{"formula": "LiLaNI", "sg": "R3m, No. 160", "xc": "HSE06 hybrid DFT", "calculated minimum direct band gap [eV]": 3.161, "harmonic mean of the directional hole effective masses [m_e]": 1.108}
{"formula": "LiNbOsSn", "sg": "F-43m, No. 216", "xc": "mBEEF", "calculated minimum direct band gap [eV]": 1.510}
{"formula": "RbAgH2Cl4", "sg": "I222, No. 23", "case": "lattice fixed to that of RbAgH2Br4", "xc": "MN12-SX", "calculated minimum direct band gap [eV]": 4.235}
{"formula": "ZnAg6Al", "sg": "P-6m2, No. 187", "xc": "DFT (PBEsol)", "electron-phonon resistivity at 300 K [uOhm cm]": 6.1}
{"formula": "TaSi", "sg": "Immm, No. 71", "xc": "r2SCAN meta-GGA", "near-Fermi-level density of states (DOS, window half-width ≈ 0.2 eV) [states/eV per atom]": 0.170, "average band velocity magnitude at E_F [10⁵ m/s]": 3.832, "direction-averaged Drude plasma frequency [eV]": 2.149, "directionally averaged resistivity–mean free path product [10⁻¹⁶ Ω m²]": 53.12}
{"formula": "CaCdSi2N4", "sg": "I-4, No. 82", "xc": "HLE17", "m_e* [m_e]": 0.34}
{"formula": "Bi2InSbTe6", "sg": "Cm, No. 8", "xc": "r2SCAN+D3(BJ)", "m_e* [m_e]": 0.28}
{"formula": "BaSrAg4S4", "sg": "C2/m, No. 12", "xc": "HSE12", "m_e* [m_e]": 0.22}
{"formula": "KBa2TlI6", "sg": "R3, No. 146", "xc": "DFT (PBEsol)", "harmonic mean of the directional hole effective masses [m_e]": 3.775, "Hill shear modulus [GPa]": 2.69, "Hill Young's modulus E_H [GPa]": 7.55, "elastic constant C11 [GPa]": 19.01, "elastic constant C12 [GPa]": 14.05}
{"formula": "CoPd5", "sg": "Cmmm, No. 65", "xc": "DFT (PBEsol)", "cell volume per atom [A^3/atom]": 14.0}
{"formula": "2H-MoTe2", "sg": "P63/mmc", "case": "+1.5% uniaxial strain along [1-100]", "xc": "r2SCAN+rVV10", "cell volume per atom [A^3/atom]": 26.0, "experiment": "unstrained MoTe2 (P63/mmc): volume 24.96 Å³/atom (diffraction)"}
{"formula": "MgGa2Se2Te2", "sg": "C2, No. 5", "xc": "HSE06 hybrid DFT", "calculated band-gap energy [eV]": 2.37}